CdMnIn4O8 (F-43m) by r2SCANh => calculated band gap 1.8 eV
ordered CdAs₀.₅P₀.₅ (P2₁/c) by HSEsol => calculated band gap 0.8 eV
RbLi₂I₂Br (P-4m2) by DD-r2SCANH with spin-orbit coupling => calculated band gap 6.2 eV
wurtzite mercury(II) sulfide by r2SCAN+rVV10 => calculated band gap 0.0 eV [experiment: HgS (P3121): band gap 2.1 eV (red form)]
YNb₃O₆ (R32) by r²SCAN => calculated band gap 1.5 eV
ordered Sb₂Se₁.₅S₁.₅ (P2₁/m) by HSE06 => calculated band gap 1.5 eV [experiment: Sb2Se1.5S1.5 (alloy, Pnma): band gap 1.33 eV (nanostructure, optical absorption)]
Be₄Si₁₁H₂₁ (P-1) by HSE06 => calculated band gap 3.1 eV
Y₃CN (Fddd) by r²SCAN => calculated band gap 0.0 eV